Within HSE06, SrNiGa6 in P4/mmm is found to have a DOS near EF (about ±0.2 eV) of 0.216 states/eV per atom.
Within LDA, ScFe2Ga4 in I4/mmm (at 8 GPa) is found to have a net magnetic moment μ of 0.45 μB per atom.
Within PBEsol+DMFT, bcc Mo is found to have a largest screened d-shell local moment in the paramagnetic phase of 0.047 Bohr magnetons, a highest instantaneous on-site magnetic moment of the d electrons of 1.750 Bohr magnetons and a mass enhancement m*/m of 1.103.
Within PET-OMAD-S (machine-learned potential), Ag2Cu4Pt in Imm2 (+3.6% uniaxial strain along [100]) is found to have an atomic volume of 13.5 Å3/atom.
Within r2SCAN, Pd3Sn4 in C2/m is found to have an atomic volume of 20.7 Å3/atom.
CoIrPt4Al8 in C2/m (-0.8% biaxial strain in the (010) plane) was studied in PET-OMAD-S (machine-learned potential), where its atomic volume equals 14.6 Å3/atom.
Within r2SCAN, Ba2YNbO6 in Fm-3m (+2.4% biaxial strain in the (001) plane) is found to have a lowest zone-center optical phonon frequency (negative if imaginary) of -80.20 cm⁻¹.
Zn8S5Se2Te in P3m1 (+0.75% biaxial strain in the (0001) plane) was studied in PET-OMAD-S (machine-learned potential), where its atomic volume equals 21.2 Å3/atom.
Within r²SCAN+rVV10, CsMg3ZnPAs2 in Pmm2 (-1% biaxial strain in the (010) plane) is found to have a threshold energy for strong absorption (10 per micrometer) of 2.698 eV, a reflectance (589 nm) of 27.53 %, a refractive index at 589 nm of 3.201, an extinction coefficient κ (λ = 589 nm) of 0.142, a refractive index at 193 nm of 1.183 and an extinction coefficient κ (λ = 193 nm) of 2.120.
MoZn5 in P-62m was studied in HSE06, where its atomic volume equals 14.7 Å3/atom.
Within PBEsol, Li7Al in P-1 is found to have a DOS near EF (about ±0.2 eV) of 0.394 states/eV per atom, a polycrystalline shear modulus in the Voigt-Reuss-Hill approximation of 10.45 GPa, a VRH Young's modulus of 26.65 GPa, a νH of 0.276, a polycrystalline longitudinal elastic wave velocity vl of 6.222 km/s and a transverse elastic wave velocity in the polycrystal of 3.464 km/s.
Within PET-MAD-S 1.6 (machine-learned potential), SnGe8Si3 in P3m1 is found to have a lowest zone-center optical phonon frequency (negative if imaginary) of 38.09 cm⁻¹.
Within rVV10, α-SnO (-1.2% uniaxial strain along [110]) is found to have a total energy per atom referenced to zero strain of 1.304 meV atom⁻¹ and a uniaxial stress (tension positive) of -1.859 GPa.
Mn2S3 in R-3c was studied in PBEsol+DMFT, where its largest screened d-shell local moment in the paramagnetic phase equals 3.030 Bohr magnetons and its highest instantaneous on-site magnetic moment of the d electrons equals 3.349 Bohr magnetons.
In the lab, CdSe0.8Te0.2 (alloy, P63mc) shows a band gap of 1.56 eV (film, optical absorption). Cd5Se4Te in R3m (-0.5% biaxial strain in the (11-20) plane) was studied in PBEsol+D3 (remark: doubtful: the gap is so narrow that the bands may be crossed or inverted), where its calculated band gap Eg equals 0.02 eV.
Mg2ZnHgTe4 in Amm2 was studied in vdW-DF-cx (remark: doubtful: it includes the strain energy of another functional's geometry), where its total-energy difference E − E(ordered Pm) equals -0.085 meV atom⁻¹.
Experimentally, C10H14O4Pt (P-1) has a = 5.724, b = 7.075, c = 7.942 Å (single crystal, 200 K, single-crystal X-ray diffraction, on the paper's own axes). C10H14O4Pt in P-1 (+1% biaxial strain in the (001) plane) was studied in r²SCAN+rVV10, where its a-axis lattice constant equals 5.758 Å, its lattice constant b equals 6.848 Å, its lattice parameter c equals 7.874 Å, its crystal density equals 2.469 g/cm3, its mean nearest-neighbour distance equals 1.174 Å and its shortest bond length from Pt to its first coordination sphere equals 1.985 Å.
Within HSE06, TlAgPtF6 in P312 (remark: doubtful: it includes the strain energy of another functional's geometry) is found to have an enthalpy of formation of -1.57 eV/atom.
Within LDA, Ca4SbBr5 in C2/m (+3% uniaxial strain along [010]) is found to have a calculated lowest direct bandgap of 1.511 eV.
NiPdSe2 in Pnnm was studied in r2SCAN, where its DOS near EF (about ±0.2 eV) equals 0.525 states/eV per atom.
Within HSE06, Pb5Ge3O8 in Cm is found to have an atomic volume of 18.5 Å3/atom.
GaAl4N5 in I4/m was studied in mTASK, where its hole effective mass (harmonic mean over directions) equals 0.553 m_e.
Within BEEF-vdW, Pd8Sn2Bi in C2/m (+1.6% uniaxial strain along [100], other dimensions held) is found to have a DOS near EF (about ±0.4 eV) of 0.449 states/eV per atom.
Within r2SCAN, TiCoGa2 in Cmcm is found to have a calculated band gap Eg of 0.00 eV.